{"compound": "Al₂Ta₃C₃Si₂", "space_group": "R3m", "system": "(101̄0) biaxial strain, ε∥ = +1.5%, ε⊥ = 0", "method": "DFT-PBEsol", "computed band gap [eV]": 0.00}
{"compound": "FeHfSr₂O₆", "space_group": "Fm3̄m", "system": "biaxially strained by +1.6% in the (001) plane", "method": "DFT-PBEsol", "remark": "doubtful", "volume [Å³ per atom]": 12.2}
{"compound": "Ti₃Hf", "space_group": "P4/mmm", "system": "[110]–[001] shear strain: +2.25%", "method": "DFT-PBE", "density of states within about 0.2 eV of the Fermi level [states/eV per atom]": 1.790, "energy relative to the unstrained cell [meV/atom]": 1.768, "shear stress [GPa]": 1.322}
{"compound": "VNb₂TaO₁₀", "space_group": "Pm", "method": "DFT-PBEsol", "formation energy [eV per atom]": -2.68}
{"compound": "ScSbSeTe₂", "space_group": "P2₁/m", "method": "r²SCAN+D3(BJ)", "hole mass (harmonic mean over directions) [m_e]": 0.489}
{"compound": "RbAgF3", "space_group": "Pm-3m", "system": "-0.5% uniaxial strain along [111]", "method": "DFT (LDA)", "lattice constant a [Å]": 4.256, "density [g/cm³]": 5.394, "mean distance to the nearest neighbour [Å]": 2.303, "shortest distance from Rb to its first shell of neighbours [Å]": 3.002, "longest distance from Rb to its first shell of neighbours [Å]": 3.016, "mean transverse strain [%]": 0.207}
{"compound": "HfSSe", "space_group": "P2/m", "method": "PBE+D3(BJ)", "volume [Å³ per atom]": 22.9}
{"compound": "MoVP2Cl2", "space_group": "P-6m2", "method": "LAK", "density of states within about 0.2 eV of the Fermi level [states/eV per atom]": 0.758}
{"compound": "dilithium oxide", "space_group": "Pn3̄m", "method": "DFT (LDA)", "hole mass (harmonic mean over directions) [m_e]": 1.938}
{"compound": "Zn₄MgO₅", "space_group": "C2/m", "system": "(001) biaxial strain, ε∥ = -1.5%, ε⊥ = 0", "method": "DFT-PBEsol", "remark": "doubtful", "hole mass (harmonic mean over directions) [m_e]": 0.857}
{"compound": "TiZrS₄", "space_group": "Cmmm", "method": "WC", "formation energy [eV per atom]": -1.49}
{"compound": "HfMgCaGe₂", "space_group": "Cmmm", "method": "MACE-MPA-0 (machine-learned potential)", "bulk modulus [GPa]": 79}
{"compound": "Zn₁₀SSe₈Te", "space_group": "Cm", "method": "Stillinger-Weber (force field)", "lowest optical phonon at the zone centre (negative if imaginary) [cm⁻¹]": 56.16}
{"compound": "FeMnSi", "space_group": "P6₃/mmc", "method": "DFT-PBEsol", "magnetic moment [μB per atom]": 0.88}
{"compound": "MnS", "space_group": "Fm-3m", "method": "DFT (LDA)", "remark": "not the ground state; doubtful: it includes the strain energy of another functional's geometry", "formation energy [eV per atom]": -0.33, "expt.": "MnS (amorphous): formation enthalpy -213.8 kJ/mol (298 K, pink form)"}
{"compound": "B2 TiPd", "space_group": "Pm-3m", "method": "DFT-PBEsol", "volume [Å³ per atom]": 15.4, "expt.": "volume 16.08 Å³/atom (diffraction)"}
{"compound": "Sb4Se3Te3", "system": "sheet, +1.5% biaxial strain in its plane", "method": "DFT (LDA)", "electron affinity [eV]": 5.07}
{"compound": "nickelous oxide", "space_group": "R3̄m", "method": "AM05+U", "computed band gap [eV]": 2.89, "expt.": "band gap 4.0 eV (powder, O K-edge x-ray emission and absorption)"}
{"compound": "B1 gallium mononitride", "method": "DFT (LDA)", "mean electronic relative permittivity": 7.909, "long-wavelength refractive index (mean over directions)": 2.812, "birefringence (extraordinary less ordinary index)": 0.000, "expt.": "GaN (P63mc): electronic permittivity 5.35; GaN (wurtzite, P63mc): refractive index 2.4 (at 555 nm, 300 K)"}
{"compound": "hafnium zirconate", "space_group": "I4₁/a", "system": "[001] axis strained uniaxially by -1%", "method": "DFT-PBE", "energy relative to the unstrained cell [meV/atom]": 1.075, "uniaxial stress, positive in tension [GPa]": -2.685}
{"compound": "GeBi₃SbTe₇", "space_group": "P3m1", "system": "biaxially strained by +1.2% in the (0001) plane", "method": "r²SCAN+rVV10", "hole mass (harmonic mean over directions) [m_e]": 0.136, "energy relative to the unstrained cell [meV/atom]": 2.063, "mean in-plane stress, positive in tension [GPa]": 0.848}
{"compound": "ReSSe", "space_group": "P3̄m1", "system": "biaxially strained by +1% in the (0001) plane", "method": "PBE+D3(BJ)", "remark": "doubtful", "energy relative to the unstrained cell [meV/atom]": 1.683}
{"compound": "Ta₃Ti₃C₄N₂", "space_group": "P4mm", "method": "DFT-PBEsol", "density of states within about 0.4 eV of the Fermi level [states/eV per atom]": 0.358}
{"compound": "SnSi₇", "space_group": "Cm", "system": "[100] axis strained uniaxially by +3%", "method": "PET-OMAD-S (machine-learned potential)", "energy relative to the unstrained cell [meV/atom]": 6.996, "uniaxial stress, positive in tension [GPa]": 3.458}